Simulation summary

At the r2SCAN level, rocksaline MgMoN2 (+1% uniaxial strain parallel to [0001]) shows a static relative permittivity of 15.4.
At the r²SCAN+D4 level, KAgCdSeS [P-1, No. 2] shows an average electron effective mass of 0.38 mₑ.
At the HSE06 level, RbZnAlBr6 [P312] shows a heat of formation of -1.35 eV per atom.
At the PBE0 level, FrCsKLaI6 [F-43m, No. 216] shows a computed band gap Eg of 5.18 eV.
According to HSE06, CsK3Cl4 [Cmmm, No. 65] (+4.5% equibiaxial strain in (010)) has a computed band gap Eg of 5.96 eV.
At the mBEEF level, Au2In3Sn [R3m, No. 160] shows an electronic DOS in a window of about ±0.2 eV centered on the Fermi energy of 0.348 states/eV per atom.
At the r2SCAN level, Ga7P3As3Sb [R3m, No. 160] (remark: without LO-TO splitting) shows a highest-frequency Γ mode without LO–TO splitting of 376 cm-1.
According to PBEsol, cubic antiperovskite Na3OI has a lattice parameter along the a axis of 4.672 angstrom, a crystallographic density Dx of 3.451 g/cm^3 and a mean NN distance of 2.529 angstrom. As measured, it has a = 4.689 Å (295 K, powder X-ray diffraction).
According to PBEsol, Au3Co2NiO6 [C2/m, No. 12] (remark: not the ground state) has a heat of formation of -0.72 eV per atom.
At the PBEsol level, zirconium silicate [P63mc, No. 186] shows a Voigt–Reuss–Hill shear modulus of 20.12 GPa, an isotropic Young's modulus in the Voigt–Reuss–Hill (VRH) scheme of 56.80 GPa, an elastic stiffness constant C11 of 137.4 GPa, an elastic stiffness constant C12 of 96.71 GPa and an elastic stiffness constant C13 of 89.84 GPa. When ZrSiO4 (phase not stated) is measured, the shear modulus is 109 GPa (isotropic average). When ZrSiO4 (zircon, I41/amd) is measured, the Young's modulus is 165 GPa (ceramic, 298 K).
At the LDA level, BeZnIBr3 [P1, No. 1] shows an average electron effective mass of 0.55 mₑ.
According to PET-OMAD-S (machine-learned potential), NbMoN [P4/nmm, No. 129] has an average volume per atom of 12.2 Å^3/atom.
At the PBEsol level, InAl3O6 [Cm, No. 8] shows a heat of formation of -2.65 eV per atom.
At the PBEsol level, Ti2B [R3m] shows a wavenumber of the lowest-lying optical phonon at the Brillouin zone centre (negative if imaginary) of 71.57 cm-1.
At the r2SCAN level, TiVSn2O8 [Immm] (remark: doubtful: the cell and its end members may not have kept one structure) shows a VSnO4–TiSnO4 mixing energy (Cmmm endmembers as reference) of 6.297 meV/atom.
At the vdW-DF3-opt2 level, Hf3Sc2Zn [P4/mmm] shows a heat of formation of -0.03 eV per atom.
According to evGW0@r²SCAN, sodium tetraselenophosphate [Pmn21, No. 31] (with the lattice vectors of Ag3PSe4) has a computed lowest direct band-gap energy E_dir of 3.178 eV.
According to r2SCAN, Ta2Se3 [P21/m, No. 11] (-2% equibiaxial strain in (010)) has a wavenumber of the lowest-lying optical phonon at the Brillouin zone centre (negative if imaginary) of 71.11 cm-1.
According to HSE06, Li2TlAsS4 [I-42m, No. 121] has a computed band gap Eg of 2.26 eV.
According to PBEsol, Ga2AlBSb4 [P3m1] (-1% biaxial strain in the (0001) plane) has an electronic DOS in a window of about ±0.2 eV centered on the Fermi energy of 0.065 states/eV per atom, a strain energy of 2.139 meV/atom and an average in-plane stress (σxx + σyy)/2 (tensile > 0) of -1.333 GPa.
According to HSE06, Ta4CoSi [I422, No. 97] (+0.8% uniaxial strain parallel to [110]) (remark: without LO-TO splitting) has a highest-frequency Γ mode without LO–TO splitting of 435 cm-1.
At the HSE06 level, RbCl3 [R-3m, No. 166] shows an average volume per atom of 44.5 Å^3/atom.
According to HSE06, beta-cristobalite silica [I-42d, No. 122] (+3% equibiaxial strain in (110)) has an average volume per atom of 16.2 Å^3/atom. When unstrained SiO2 (P3221) is measured, the volume is 12.55 Å³/atom (diffraction).
According to HSE06, barium yttrium oxide [Fd-3m, No. 227] has a heat of formation of -3.47 eV per atom.
According to PBEsol, KNaZn3O4 [Cm, No. 8] has an average volume per atom of 13.3 Å^3/atom.
At the PBE0 level, aluminum nitride (-2.25% biaxial strain parallel to (11-20), zero out-of-plane strain) shows a computed lowest direct band-gap energy E_dir of 6.710 eV. In the lab, unstrained AlN (wurtzite, P63mc) shows a band gap of 6.2 eV (300 K, direct).
According to r2SCAN, BaMgPdCd [Cm] has an electronic DOS in a window of about ±0.4 eV centered on the Fermi energy of 0.540 states/eV per atom and a largest normal-mode wavenumber at the simulation cell's Brillouin-zone center of 254.6 cm-1.
According to MACE-MPA-0 (machine-learned potential), NaLi2Sb [R3m, No. 160] has an average volume per atom of 25.4 Å^3/atom.
At the PET-OMat-S (machine-learned potential) level, ZrCu2Ni2Ga [Imm2, No. 44] (-1% equibiaxial strain in (001)) shows a wavenumber of the lowest-lying optical phonon at the Brillouin zone centre (negative if imaginary) of 50.98 cm-1.
According to r²SCAN+D3(BJ), Ba4RhAsCl2 [P2/m] (remark: doubtful) has a directionally averaged hole effective mass (harmonic mean) of 1.276 mₑ.
According to r2SCAN, BaO [P63/mmc] (at 2 GPa) has a lattice parameter along the a axis of 4.489 angstrom, a c of 5.523 angstrom, a crystallographic density Dx of 5.284 g/cm^3, a mean NN distance of 2.592 angstrom, a minimum first-shell distance around O of 2.592 angstrom and a longest O–neighbour distance in the first coordination sphere of 2.762 angstrom. As measured, BaO (rock salt, Fm-3m) at ambient pressure has a density of 5.992 g/cm³ (298 K, X-ray density).
According to MACE-MPA-0 (machine-learned potential), ScBiO4 [P2/c, No. 13] has a heat of formation of -2.12 eV per atom.